Calculated properties

Crystal & Symmetry & Functional & Absolute CBM offset between spin channels [eV] & Energy separation to the next conduction band at the CBM [eV] & Minimum splitting between the top two valence bands near the VBM [eV] & m$_{h}$* along the lightest direction [m₀] & Hole effective mass in the heaviest direction [m₀] & Magnitude of the exchange splitting of the valence band edge [eV] & measured \\
\hline
monoclinic TiS$_{3}$ & P2$_{1}$/m, No. 11 & r2SCAN meta-GGA & 0.00 & 0.57 & 0.01 & 0.41 & 17.26 & 0.00 & hole mass = 0.37 m_e (along a, nano-ARPES) \\
orthorhombic Ag$_{3}$PS$_{4}$ & Pmn2$_{1}$, No. 31 & a calculation of effective masses (r2SCAN on HSE06's structure, without spin-orbit coupling) & 0.00 & 1.10 & 0.28 & 0.56 & 1.87 & 0.00 & - \\
tetragonal Bi$_{2}$O$_{2}$Se & I4/mmm, No. 139 & r2SCAN meta-GGA & 0.00 & 3.95 & 0.15 & 0.49 & 16.9 & 0.00 & hole mass = 2.41 m_e (single crystal, longitudinal, ARPES) \\
beta-PbO & Pbcm, No. 57 & r2SCAN meta-GGA & 0.00 & 0.19 & 0.05 & 3.23 & 3.72 & 0.00 & - \\